DFT results

With r2SCAN meta-GGA, we obtain for tetragonal BaTiO3 an average volume per atom of 12.9 Å3/atom. Measurements on it find a volume of 12.86 Å³/atom (diffraction). Calculations on Cr10BSi6 (P-31m, No. 162) with GGA-PBE yield an average volume per atom of 11.5 Å3/atom. Calculations on Sc2InAlN4 (R-3m) (-1% uniaxial strain along [0001]) with GGA-PBEsol yield an average volume per atom of 10.8 Å3/atom. With DFT-LDA, we obtain for LaTi3Si4 (Pm, No. 6) an average volume per atom of 16.9 Å3/atom. Calculations on LuIn2Ga (P4/mmm) (+1.6% uniaxial strain along [100]) with GGA-PBEsol yield an average volume per atom of 21.6 Å3/atom. Calculations on HfZrN2 (P4mm) (-2% biaxial strain in the (001) plane) with GGA-PBEsol yield an average volume per atom of 11.2 Å3/atom. Calculations on CaLaFe2O6 (Fm-3m, No. 225) with MACE-MPA-0 (machine-learned potential) yield an average volume per atom of 11.9 Å3/atom. In experiments on CaLaFe2O6 (P-1), the volume is 12.11 Å³/atom (diffraction). Calculations on WMoCo6 (P-6m2, No. 187) (+1% uniaxial deformation along [0001]) with PET-OMat-S (machine-learned potential) yield an average volume per atom of 11.5 Å3/atom. Calculations on AlB2 (P6/mmm) (-1.5% biaxial strain in the (0001) plane) with r2SCAN meta-GGA yield an average volume per atom of 8.2 Å3/atom. With PET-OMat-S (machine-learned potential), we obtain for HfVO4 (P21/c, No. 14) an average volume per atom of 11.5 Å3/atom. Calculations on WMoO6 (Cmm2) (-1.5% uniaxial strain along [001]) with r2SCAN meta-GGA yield an average volume per atom of 14.0 Å3/atom. Calculations on ScCu2 (I4/mmm, No. 139) with r2SCAN meta-GGA yield an average volume per atom of 14.9 Å3/atom. With SevenNet-l3i5 (machine-learned potential), we obtain for Co2Pt3Si10 (I4/mmm, No. 139) an average volume per atom of 14.7 Å3/atom. Calculations on Zn4InScO7 (P63/mmc, No. 194) ((0001) in-plane biaxial strain of +3%) with GGA-PBE yield an average volume per atom of 13.3 Å3/atom. Calculations on GeSi2N4 (Cc) with PET-OMAD-S (machine-learned potential) yield an average volume per atom of 10.2 Å3/atom. With GGA-PBE, we obtain for La4Sb3 (I-43d) (-1.6% uniaxial strain along [111]) an average volume per atom of 32.5 Å3/atom. In experiments on unstrained La4Sb3 (I-43d), the volume is 32.08 Å³/atom (diffraction).